According to r2SCANh, Nb8B8O31S (space group Cm) has a calculated VBM–CBM gap of 2.95 eV.
At the DD-RSH-CAM with spin-orbit coupling level, LaBiGa2O6 (space group Cmc21, orthorhombic) shows a calculated VBM–CBM gap of 4.57 eV.
According to DFT (r2SCAN), Nd2MgAg2 (space group P4/mbm) (remark: 4f levels left out) has a calculated VBM–CBM gap of 0.00 eV.
According to DFT (r2SCAN), Na2Th8(CN2)5N8 (space group R-3m) has a calculated VBM–CBM gap of 2.17 eV.
At the hybrid DFT (HSE06) level, Ba2InBi2F (space group P42/mcm) shows a calculated VBM–CBM gap of 1.30 eV.
According to hybrid DFT (HSE06), Rb2CdCl4 (space group I4/mmm) has a calculated VBM–CBM gap of 4.57 eV.
At the DD-r2SCANH with r2SCAN's spin-orbit coupling level, Ba8Bi8AtCl39 (space group P2) shows a calculated VBM–CBM gap of 3.28 eV.
At the DFT (r2SCAN) level, InAlS2 (space group C2/c) shows a calculated VBM–CBM gap of 1.94 eV.
According to DFT (r2SCAN), pentavanadium octasulfide (space group P3m1, trigonal) has a calculated VBM–CBM gap of 0.00 eV.
According to hybrid DFT (HSE06), Na7EuBe8SiO4(AsO4)7 (space group I-4) has a calculated VBM–CBM gap of 2.41 eV.
At the DD-RSH-CAM with spin-orbit coupling level, B2 rubidium fluoride shows a calculated VBM–CBM gap of 12.12 eV. Experiment gives RbF (rock salt, Fm-3m) a band gap of 10.3 eV (mostly low-temperature values).
According to hybrid DFT (HSE06), VCu (space group P4/nmm, tetragonal) has a calculated VBM–CBM gap of 0.00 eV.
According to r2SCAN+rVV10, GeSi4As (space group R-3m, rhombohedral) has a calculated VBM–CBM gap of 0.00 eV.
At the DFT (r2SCAN) level, La11Al12O35 (space group Amm2) shows a calculated VBM–CBM gap of 0.00 eV.
According to DFT (r2SCAN), ThAl4C4 (space group P-3m1, trigonal) has a calculated VBM–CBM gap of 0.07 eV.
According to DFT (r2SCAN), MgRu2S3 (space group I4/mmm) has a calculated VBM–CBM gap of 0.00 eV.
At the r2SCAN+rVV10 level, KZr4N5 (space group R-3m, rhombohedral) shows a calculated VBM–CBM gap of 0.00 eV.
At the HSEsol level, AgIn23Sb8S48 (space group Pm, monoclinic) shows a calculated VBM–CBM gap of 0.98 eV.
According to DD-RSH-CAM with spin-orbit coupling, magnesium metastannate (space group P21/c, monoclinic) has a calculated VBM–CBM gap of 5.52 eV. As measured, MgSnO3 (phase not stated) has an optical gap of 3.38 eV (film, direct allowed, spray-deposited from 1:1 Mg:Sn solution, annealed at 500 C, Tauc plot).
At the r2SCAN+U+rVV10 level, Tl23Cu8TcBr48 (space group P-1, triclinic) shows a calculated VBM–CBM gap of 0.00 eV.
At the r2SCAN+rVV10 level, Ba8Si2Te7 (space group P2/c) shows a calculated VBM–CBM gap of 1.16 eV.
At the HSE06+D3 level, zinc-blende beryllium selenide shows a calculated VBM–CBM gap of 3.38 eV. In experiments on it, the band gap is 4.2 eV.
According to hybrid DFT (HSE06), Ba3Si6O9N4 (space group P3, trigonal) has a calculated VBM–CBM gap of 6.05 eV.
At the HSEsol level, α-GaPO4 (space group P3121) shows a calculated VBM–CBM gap of 6.73 eV. As measured, GaPO4 (P3121) has a band gap of 7.1 eV.
According to DFT (r2SCAN), SrNb2O6 (space group Amm2) has a calculated VBM–CBM gap of 2.41 eV. Experimentally, SrNb2O6 (P21/c) has a band gap of 4.18 eV (powder, UV-vis diffuse reflectance absorption edge).
According to DD-r2SCANH with spin-orbit coupling, K4Li3Tl2Ga3F18 (space group R-3m, rhombohedral) has a calculated VBM–CBM gap of 8.25 eV.
According to hybrid DFT (HSE06), Na6Si2H5S4F (space group C2, monoclinic) has a calculated VBM–CBM gap of 4.82 eV.
At the hybrid DFT (HSE06) level, Hf5W3O19 (space group P-1, triclinic) shows a calculated VBM–CBM gap of 3.64 eV.
According to r2SCAN+D4, Hf2(OH)2C (space group R-3m, rhombohedral) has a calculated VBM–CBM gap of 0.00 eV.
At the DFT (r2SCAN) level, BiNb3O10 (space group Fddd, orthorhombic) shows a calculated VBM–CBM gap of 1.17 eV.
According to DD-RSH-CAM with spin-orbit coupling, Sr2La2Mg2TaSbO12 (space group P21, monoclinic) has a calculated VBM–CBM gap of 7.38 eV.
According to DFT (r2SCAN), BaLuCuSe3 (space group Cmcm, orthorhombic) has a calculated VBM–CBM gap of 1.21 eV.